r²SCAN run on Cu2Ru3O8 (C2/m) finished: unit-cell parameter a = 9.739 Å, unit-cell edge length b = 5.563 Å, c-axis length = 5.268 Å, density = 6.614 g/cc, average nearest-neighbour interatomic distance = 1.958 Å, ∠(a, c) of the conventional cell = 100.8 °
PBEsol run on orthorhombic Sr₅Bi₃O (No. 69), Sb_Bi (9-fold site), 1-in-12 replacement (remark: doubtful: the cells may differ in a second way, such as a distortion that only some of them made, so their differences needn't come from the stated change) finished: unit-cell parameter a = 12.12 Å, unit-cell edge length b = 12.65 Å, c-axis length = 15.20 Å, average distance from the dopant site to its 9 nearest neighbors = 3.449 Å, relative variation of the volume per atom = -0.319 %
r²SCAN run on orthorhombic La₂MnRh₃Sb₄ (No. 21) finished: unit-cell parameter a = 6.447 Å, unit-cell edge length b = 6.458 Å, c-axis length = 10.68 Å
r²SCAN run on Mg8Pd2Sn3 (Cmmm) finished: unit-cell parameter a = 8.819 Å, unit-cell edge length b = 13.71 Å, c-axis length = 4.783 Å
r²SCAN run on tetragonal Au₅Ag₄ (No. 139), Ga_Au (next to 4 Ag and 8 Au), 1-in-15 replacement finished: unit-cell parameter a = 8.677 Å, c-axis length = 4.150 Å, average distance from the dopant site to its 12 nearest neighbors = 2.893 Å, relative variation of the volume per atom = -0.050 %
r²SCAN run on Ni4ZnAl3 (P4/mmm), Cd substituting for Al (site 1 of 2), 1 in 12 finished: unit-cell parameter a = 2.885 Å, c-axis length = 11.43 Å, average distance from the dopant site to its 8 nearest neighbors = 2.602 Å, relative variation of the volume per atom = 1.690 %
PBEsol run on cubic ErTl (No. 221), Pb_Tl, 1-in-16 replacement (remark: doubtful: the cells may be in different spin or electronic states, so their differences needn't come from the stated change) finished: unit-cell parameter a = 3.774 Å, average distance from the dopant site to its 8 nearest neighbors = 3.279 Å, relative variation of the volume per atom = 0.718 %
r²SCAN run on monoclinic PbCdSn₂Se₄ (No. 10), Br_Se (next to 1 Cd, 2 Pb and 3 Sn), 1-in-16 replacement (remark: doubtful: the cells may differ in a second way, such as a distortion that only some of them made, so their differences needn't come from the stated change) finished: unit-cell parameter a = 7.354 Å, unit-cell edge length b = 4.308 Å, c-axis length = 7.406 Å, average distance from the dopant site to its 6 nearest neighbors = 3.173 Å, relative variation of the volume per atom = 2.874 %
r2SCAN+D3(BJ) run on trigonal ordered MoS₁.₅Te₀.₅ (No. 164), Br_Te, 1-in-6 replacement finished: unit-cell parameter a = 3.241 Å, c-axis length = 25.65 Å, average distance from the dopant site to its 3 nearest neighbors = 2.602 Å, relative variation of the volume per atom = -0.683 %
r²SCAN run on MgIn2SiN4 (I-42m) finished: unit-cell parameter a = 4.786 Å, c-axis length = 9.044 Å, density = 5.421 g/cc, average nearest-neighbour interatomic distance = 1.905 Å, average distance from Mg to its 4 nearest neighbors = 2.131 Å
HSE06+D3 run on InS (R-3m) finished: unit-cell parameter a = 3.879 Å, c-axis length = 24.91 Å, density = 4.507 g/cc, average nearest-neighbour interatomic distance = 2.517 Å, mean layer spacing = 8.303 Å [observed: InS (Pnnm): density = 5.18 g/cm³]
r²SCAN run on cubic Cu₆SnWSe₈ (No. 216), Mn_Cu, 1-in-24 replacement finished: unit-cell parameter a = 11.31 Å, average distance from the dopant site to its 4 nearest neighbors = 2.496 Å, relative variation of the volume per atom = 0.408 %
r²SCAN run on cubic MgTiAuAg (No. 216) finished: unit-cell parameter a = 6.497 Å, density = 9.129 g/cc, average nearest-neighbour interatomic distance = 2.813 Å, closest atom–atom distance = 2.813 Å
r²SCAN run on red lead (Pb₃O₄), Sb_Pb (6-fold site), 1-in-12 replacement finished: unit-cell parameter a = 8.887 Å, c-axis length = 6.651 Å, average distance from the dopant site to its 6 nearest neighbors = 2.009 Å, relative variation of the volume per atom = -0.074 %
r²SCAN run on tetragonal Ag₂Cu₃ (No. 84) finished: unit-cell parameter a = 5.988 Å, c-axis length = 3.855 Å
r²SCAN run on monoclinic ScZrCoSi₂ (No. 12) finished: unit-cell parameter a = 9.858 Å, unit-cell edge length b = 3.899 Å, c-axis length = 9.387 Å, density = 5.272 g/cc, average nearest-neighbour interatomic distance = 2.459 Å, ∠(a, c) of the conventional cell = 118.6 °
r²SCAN run on cubic Mn₂CoAl (No. 216), As_Co, 1-in-8 replacement (remark: doubtful: the run may have ended in a false, metastable or unconverged electronic or spin state) finished: unit-cell parameter a = 6.016 Å, average distance from the dopant site to its 8 nearest neighbors = 2.729 Å, relative variation of the volume per atom = 5.589 %
r²SCAN run on Ta3V2C5 (C2/m) finished: unit-cell parameter a = 10.24 Å, unit-cell edge length b = 3.083 Å, c-axis length = 7.564 Å
PBEsol run on orthorhombic FeB (No. 63) (remark: doubtful) finished: unit-cell parameter a = 2.835 Å [observed: a = 2.951, b = 7.564, c = 2.953 Å (powder, X-ray diffraction, on the paper's own axes)]
r²SCAN run on orthorhombic ordered Mg₀.₂₅Zn₀.₇₅La (No. 47) finished: unit-cell parameter a = 3.815 Å, unit-cell edge length b = 5.376 Å, c-axis length = 10.74 Å
r²SCAN run on AgCu2GaS4 (I-42m), P substituting for S, 1 in 16 finished: unit-cell parameter a = 5.437 Å, c-axis length = 10.41 Å, average distance from the dopant site to its 4 nearest neighbors = 2.308 Å, relative variation of the volume per atom = -0.035 %
r²SCAN run on tetragonal Ca₂Mg₅Y (No. 139) finished: unit-cell parameter a = 5.378 Å, c-axis length = 15.41 Å, density = 2.165 g/cc, average nearest-neighbour interatomic distance = 3.253 Å, closest atom–atom distance = 3.216 Å
r2SCAN+D3(BJ) run on orthorhombic Sn₃ZnO₄ (No. 38), Cd_Zn (site 1 of 2), 1-in-4 replacement finished: unit-cell parameter a = 3.818 Å, unit-cell edge length b = 7.530 Å, c-axis length = 18.84 Å, average distance from the dopant site to its 4 nearest neighbors = 2.273 Å, relative variation of the volume per atom = -1.012 %
r²SCAN run on trigonal RbK₂Br₃ (No. 164) finished: unit-cell parameter a = 4.743 Å, c-axis length = 11.65 Å, density = 2.951 g/cc, average nearest-neighbour interatomic distance = 3.338 Å, average distance from Rb to its 6 nearest neighbors = 3.434 Å
r²SCAN run on orthorhombic NbMoAg₂Al₄ (No. 25), Cu_Ag (next to 2 Ag, 6 Al, 2 Mo and 2 Nb), 1-in-8 replacement finished: unit-cell parameter a = 3.859 Å, unit-cell edge length b = 3.930 Å, c-axis length = 8.421 Å, average distance from the dopant site to its 12 nearest neighbors = 2.774 Å, relative variation of the volume per atom = -1.071 %
r²SCAN run on monoclinic Sn₅Se₅S (No. 12) finished: unit-cell parameter a = 13.04 Å, unit-cell edge length b = 5.814 Å, c-axis length = 8.259 Å, density = 5.710 g/cc, average nearest-neighbour interatomic distance = 2.845 Å, ∠(a, c) of the conventional cell = 108.6 °
r²SCAN run on stannite Cu₂CdSnTe₄, Mg_Cu, 1-in-8 replacement finished: unit-cell parameter a = 6.309 Å, c-axis length = 12.48 Å, average distance from the dopant site to its 4 nearest neighbors = 2.785 Å, relative variation of the volume per atom = 2.559 %
HSE06 run on monoclinic ordered AgAlS₁.₅Te₀.₅ (No. 5), Se_S (site 2 of 2), doped with 5.56% selenium finished: unit-cell parameter a = 12.10 Å, unit-cell edge length b = 5.841 Å, c-axis length = 6.036 Å, average distance from the dopant site to its 4 nearest neighbors = 2.553 Å, relative variation of the volume per atom = 0.703 %
r²SCAN run on cubic CsVCl₆ (No. 216), Mo_V, 1-in-4 replacement finished: unit-cell parameter a = 10.19 Å, average distance from the dopant site to its 6 nearest neighbors = 2.330 Å, relative variation of the volume per atom = 0.088 %
r²SCAN run on stannite Cu2HgGeS4 (I-42m), Pd substituting for Cu, 1 in 8 finished: unit-cell parameter a = 5.508 Å, c-axis length = 10.59 Å, average distance from the dopant site to its 4 nearest neighbors = 2.387 Å, relative variation of the volume per atom = 0.959 %
r²SCAN run on FeAu4Zn3 (P4/mmm) finished: unit-cell parameter a = 2.995 Å, c-axis length = 13.86 Å, density = 13.88 g/cc, average nearest-neighbour interatomic distance = 2.733 Å, average distance from Fe to its 8 nearest neighbors = 2.741 Å
r²SCAN run on Ba3Ga2Si4 (C2/m), Sn substituting for Ga, 1 in 6 finished: unit-cell parameter a = 12.70 Å, unit-cell edge length b = 4.230 Å, c-axis length = 8.913 Å, average distance from the dopant site to its 3 nearest neighbors = 2.638 Å, relative variation of the volume per atom = 2.026 %